DFT results

Nb incorporated on the Zr sublattice in ZrO₂ (P4₂/nmc, no. 137) (site fraction 1/8) was studied in PBE, where its theoretical widest gap near the Fermi level equals 3.301 eV and its theoretical gap between filled and empty levels equals 0.000 eV. Experiment gives undoped ZrO2 (tetragonal, P42/nmc) a band gap of 5.78 eV (direct). Ga₃AlO₆ (R3, no. 146) was studied in PBEsol, where its theoretical widest gap near the Fermi level equals 2.875 eV and its theoretical gap between filled and empty levels equals 2.875 eV. Experiment gives Al0.5Ga1.5O3 (alloy, monoclinic beta, C2/m) a band gap of 5.15 eV (film, XPS energy loss onset).